{"compound": "In6PAs2Sb3", "space_group": "Cm", "method": "MACE-MPA-0 (machine-learned potential)", "Voigt–Reuss–Hill shear modulus [GPa]": 16.17, "VRH Young's modulus [GPa]": 42.96, "νH": 0.328, "polycrystalline longitudinal sound velocity [km s⁻¹]": 3.154, "transverse sound velocity vt of the polycrystalline aggregate [km s⁻¹]": 1.594, "ΘD (elastic) [K]": 177.7}
{"compound": "AuIn3Sn4", "space_group": "C2/m, No. 12", "method": "PBE", "density of states N(E) averaged over approximately EF ± 0.2 eV [states/eV per atom]": 0.473}
{"compound": "IrPt3Si4", "space_group": "Pm", "system": "-3% uniaxial strain along [001]", "method": "PBEsol", "d_max from Ir to its first coordination shell [angstrom]": 2.877, "average transverse strain [%]": 1.029}
{"compound": "ZnS (zinc sulphide)", "space_group": "P6_3mc, No. 186", "system": "+1.6% biaxial strain in the (0001) plane, other dimensions held", "method": "PBEsol", "electron effective mass m* [m₀]": 0.16, "expt.": "unstrained ZnS (phase not stated): electron mass 0.28 m_e (300 K)"}
{"compound": "CaPbTi2O6", "space_group": "Amm2, No. 38", "method": "r2SCAN", "calculated E_gap [eV]": 2.71}
{"compound": "baddeleyite-type titanium dioxide", "space_group": "P2_1/c, No. 14", "system": "+0.8% biaxial strain in the (001) plane", "method": "PBEsol", "cell volume per atom [Å^3/atom]": 9.7, "expt.": "unstrained TiO2 (P21/c): volume 8.68 Å³/atom (diffraction)"}
{"compound": "LaYO3", "space_group": "P3m1", "method": "revPBE", "calculated direct band gap [eV]": 4.521}
{"compound": "hexagonal cadmium sulphide", "method": "LDA", "cell volume per atom [Å^3/atom]": 24.4, "expt.": "volume 25.12 Å³/atom (diffraction)"}
{"compound": "η-Hf3N2", "space_group": "R-3m", "method": "PBEsol", "density of states N(E) averaged over approximately EF ± 0.2 eV [states/eV per atom]": 0.322}
{"compound": "Ca3AsPO8", "space_group": "R3m, No. 160", "method": "PBEsol", "cell volume per atom [Å^3/atom]": 12.0}
{"compound": "Sn6C5Ge", "space_group": "P31m", "method": "r2SCAN", "volumetric mass density [g/cm^3]": 6.574, "average nearest-neighbour interatomic distance [angstrom]": 2.227, "lattice parameter a [angstrom]": 6.385, "lattice parameter c [angstrom]": 6.046, "average Sn-site bond length (first coordination sphere) [angstrom]": 2.215}
{"compound": "Sm2Mn5Si8", "space_group": "P-3m1", "method": "PBE", "lattice parameter a [angstrom]": 3.965, "lattice parameter c [angstrom]": 16.65}